Computed values

PBEsol run on Cs2SnP2Se6 (P21/c) finished: formation energy = -0.60 eV per atom
rVV10 run on iron(III) selenite (P6_3/m) finished: formation energy = -1.00 eV per atom [expt.: Fe2(SeO3)3 (phase not stated): formation enthalpy -1706.2 kJ/mol, or -1.2631 eV/atom (298 K)]
r²SCAN+rVV10 run on Tl2Hg3Te4 (C2/c) finished: formation energy = -0.24 eV per atom
HSE06 run on LaTi2Al20 (Fd-3m) finished: formation energy = -0.28 eV per atom
SCAN run on MgCu2-type NdPt2 finished: formation energy = -1.26 eV per atom [expt.: formation enthalpy -293.8 kJ/mol (powder, direct synthesis calorimetry)]
BEEF-vdW, with its ensemble's spread run on yttrium trichloride (C2/m) finished: formation energy = -2.48 eV per atom [expt.: formation enthalpy -1000 kJ/mol (single crystal, 298 K)]
revPBE run on CsGeB3O7 (Pna2_1) finished: formation energy = -2.12 eV per atom
LAK run on tetragonal cerium dicarbide finished: formation energy = -0.28 eV per atom [expt.: formation enthalpy -97.1 kJ/mol, or -0.335 eV/atom (tetragonal, 298 K)]
revPBE run on B2 LuIr (Pm-3m) finished: formation energy = -0.88 eV per atom [expt.: formation enthalpy -171 kJ/mol, or -0.886 eV/atom (298 K, high temperature calorimetry)]
BLYP run on goslarite (ZnSO4·7H2O) finished: formation energy = -1.05 eV per atom [expt.: formation enthalpy -735.6 kcal/mol for ZnSO4(H2O)7 (goslarite, 298 K)]
HSEsol run on tetragonal magnesium difluoride finished: formation energy = -3.72 eV per atom [expt.: formation enthalpy -1124.2 kJ/mol, or -3.8839 eV/atom (298 K)]
BLYP run on half-Heusler TiCoSn finished: formation energy = -0.28 eV per atom
PET-OMATPES (a learned potential that was trained on r²SCAN), at its own relaxed structure and not DFT's run on Cs2CrO4 (Pnma) finished: formation energy = -2.17 eV per atom [expt.: formation enthalpy -341.57 kcal/mol (298 K)]
optB88-vdW run on paraelectric SbSI (Pnma) finished: formation energy = -0.36 eV per atom [expt.: SbSI (phase not stated): formation enthalpy -25.4 kcal/mol (vapour pressure measurement)]
BEEF-vdW, with its ensemble's spread run on β-GaS (P63/mmc) finished: formation energy = -0.67 eV per atom [expt.: formation enthalpy -46.4 kcal/mol (298 K, combustion calorimetry)]
r²SCAN+rVV10 run on alpha-iron tetraphosphide (P2_1/c) finished: formation energy = -0.37 eV per atom